DFT results

As measured, unstrained Ni6MnO8 (Fm-3m) has a volume of 9.60 Å³/atom (diffraction). Calculations on Ni₆MnO₈ [R-3m] ((0001) in-plane biaxial strain of -0.5%) with PET-OMat-S (machine-learned potential) yield a V/N of 9.9 Å^3/atom. With GFN1-xTB (tight binding), we obtain for willemite-II Si3N4 [I-43d] (-1.2% biaxial strain in the (111) plane) (remark: doubtful) a reciprocal of the direction-averaged inverse hole effective mass of 2.359 m₀. Calculations on Pt₅PdGe₂Si [Amm2] with PET-OMat-S (machine-learned potential) (remark: without LO-TO splitting) yield a top zone-centre optical mode of 317 cm-1. With MACE-MPA-0 (machine-learned potential), we obtain for Fe₂CoPt [Pmmm] a lowest Γ-point phonon frequency excluding acoustic modes (imaginary reported as negative) of 115.5 cm-1.